{"compound": "hexagonal MoAl5", "space_group": "No. 182", "method": "WC", "DOS within ~0.4 eV of EF [states/eV per atom]": 0.196}
{"compound": "HfSi2O6", "space_group": "C222", "method": "DFT (r2SCAN)", "heat of formation [eV atom⁻¹]": -3.15}
{"compound": "orthorhombic MnFe2Pt2Pd7", "space_group": "No. 25", "method": "PET-OMat-S (machine-learned potential)", "B0 [GPa]": 157}
{"compound": "trigonal CdZn3Te4", "space_group": "No. 156", "system": "(0001) biaxial strain, ε = -1.2%", "method": "DFT (r2SCAN)", "harmonic average of the effective mass of holes over crystal directions [m_e]": 0.313}
{"compound": "trigonal IrOTe", "space_group": "No. 156", "method": "LAK", "remark": "doubtful: it includes the strain energy of another functional's geometry", "heat of formation [eV atom⁻¹]": -0.10}
{"compound": "HfCrN2", "space_group": "P-3m1", "method": "SCAN", "remark": "doubtful: it includes the strain energy of another functional's geometry", "heat of formation [eV atom⁻¹]": -1.24}
{"compound": "rhombohedral Ni3Cu3Sn2", "space_group": "No. 166", "system": "at 20 GPa", "method": "DFT (PBE)", "DOS within ~0.2 eV of EF [states/eV per atom]": 0.382}
{"compound": "cubic perovskite BaZrO3", "method": "DFT (PBEsol)", "⟨dNN⟩ [Å]": 2.264, "unit-cell edge length a [Å]": 4.182, "mean distance d_avg of the 6 nearest atoms from the Zr site [Å]": 2.091, "experiment": "a = 4.19 Å"}
{"compound": "TaNbP2", "space_group": "Imm2", "system": "Imm2 order with 17% unlike pairs", "method": "DFT (PBEsol)", "average volume per atom [Å³/atom]": 15.5}
{"compound": "tetragonal SnGeSi6", "space_group": "No. 111", "method": "DFT (PBE)", "remark": "without LO-TO splitting", "highest phonon wavenumber at q = 0 (without LO–TO splitting) [1/cm]": 457}
{"compound": "trigonal Al3PAsSb", "space_group": "No. 156", "system": "at 4 GPa", "method": "GW (G0W0@PBE)", "calculated smallest direct gap [eV]": 1.333}
{"compound": "trigonal Sn2PbSeTe2", "space_group": "No. 164", "method": "PET-OMAD-S (machine-learned potential)", "remark": "without LO-TO splitting", "highest phonon wavenumber at q = 0 (without LO–TO splitting) [1/cm]": 131}
{"compound": "HfZn3", "space_group": "Pm-3m", "method": "PET-OMAD-S (machine-learned potential)", "shear modulus (VRH average) [GPa]": 51.07, "E_Hill [GPa]": 124.8, "elastic stiffness constant C11 [GPa]": 112.7, "elastic stiffness constant C12 [GPa]": 55.80, "elastic stiffness constant C44 [GPa]": 75.53, "νH": 0.222}
{"compound": "hexagonal PbSi2C3", "space_group": "No. 186", "method": "DFT (PBEsol)", "electron band mass [m_e]": 0.59}
{"compound": "GeSb2Se2Te2", "system": "two-dimensional crystal, +2.4% in-plane biaxial strain", "method": "HSEsol", "remark": "doubtful", "ionization energy [eV]": 4.79}
{"compound": "orthorhombic YAl2N3", "space_group": "No. 36", "system": "-2% [010] uniaxial strain", "method": "HSE06@PBE", "calculated smallest direct gap [eV]": 3.813}
{"compound": "monoclinic Cu3Zn2Al5", "space_group": "No. 8", "method": "PBEsol+D3(BJ)", "DOS within ~0.2 eV of EF [states/eV per atom]": 0.268}
{"compound": "cubic TiPtSi", "space_group": "No. 216", "system": "in the unit cell of TiNiSi", "method": "DFT (PBEsol)", "calculated bandgap [eV]": 0.95}
{"compound": "Pb2SSe", "system": "sheet", "method": "HSE06@PBE", "calculated bandgap [eV]": 1.70}
{"compound": "orthorhombic RbV2O5", "space_group": "No. 59", "method": "DFT (PBE)", "remark": "doubtful: it includes the strain energy of another functional's geometry", "heat of formation [eV atom⁻¹]": -2.37}
{"compound": "NaZrS2", "space_group": "R3m", "method": "PET-OMat-S (machine-learned potential)", "B0 [GPa]": 58}
{"compound": "orthorhombic SnGe3O8", "space_group": "No. 65", "system": "-1.2% [010] uniaxial strain", "method": "HSE06@PBE", "calculated bandgap [eV]": 3.04}
{"compound": "PtMn", "space_group": "P4/mmm", "method": "r2SCAN+rVV10", "remark": "not the ground state", "DOS within ~0.2 eV of EF [states/eV per atom]": 0.233, "average Fermi velocity [10⁵ m/s]": 9.326, "spin polarisation in the vicinity of the Fermi level [%]": 3.06, "largest atomic spin magnetic moment [μ_B]": 4.101, "experiment": "ordered moment = 4.3 μB (powder, for Mn, 295 K, neutron diffraction)"}
{"compound": "orthorhombic TaMo2ReS8", "space_group": "No. 25", "system": "(010) biaxial strain, ε = +1%", "method": "DFT (LDA)", "remark": "doubtful", "electron band mass [m_e]": 0.67}
{"compound": "orthorhombic HfNb3O8", "space_group": "No. 65", "system": "-0.8% [100] uniaxial strain", "method": "DFT (PBEsol)", "DOS within ~0.4 eV of EF [states/eV per atom]": 0.559, "elastic strain energy [meV per atom]": 1.021, "uniaxial normal stress (compression negative) [GPa]": -2.660}
{"compound": "rhombohedral CoPt", "space_group": "No. 166", "system": "at 4 GPa", "method": "WC", "magnetization M [μ_B/atom]": 1.05, "experiment": "CoPt (L1_0, P4/mmm) at ambient pressure: saturation moment per atom = 0.95 μB (sample only partially ordered, neutron diffraction)"}
{"compound": "fluorite-type CoSi2", "space_group": "No. 225", "system": "ε = +1% along [111], all other strain components zero", "method": "DFT (r2SCAN)", "lowest zone-centre optic mode frequency (negative when imaginary) [1/cm]": 329.9}
{"compound": "tetragonal Li2MgZrO4", "space_group": "No. 119", "system": "ε = +1.6% along [001], all other strain components zero", "method": "PBE0", "calculated bandgap [eV]": 5.46}
{"compound": "WTeO6", "space_group": "P21", "method": "DFT (PBEsol)", "calculated density [g cm⁻³]": 6.433, "unit-cell edge length a [Å]": 3.837, "unit cell dimension b [Å]": 7.391, "cell parameter along the c axis [Å]": 7.417, "cell angle beta (conventional cell) [deg]": 90.00, "mean distance d_avg of the 6 nearest atoms from the Te site [Å]": 1.920}
{"compound": "ZrSSe", "system": "two-dimensional crystal, +1.6% in-plane biaxial strain", "method": "vdW-DF-C09", "electron band mass [m_e]": 0.46}
{"compound": "hexagonal La2MoN2O2", "space_group": "No. 187", "system": "at 2.5 GPa", "method": "DFT (r2SCAN)", "remark": "doubtful", "spin polarisation in the vicinity of the Fermi level [%]": 2.01}
{"compound": "rhombohedral CaCo4O8", "space_group": "No. 166", "system": "ε = +2% along [0001], all other strain components zero", "method": "DFT (PBEsol)", "⟨dNN⟩ [Å]": 1.911, "shortest O–neighbor distance in the first coordination shell [Å]": 1.856, "maximum first-shell bond length around oxygen [Å]": 1.887}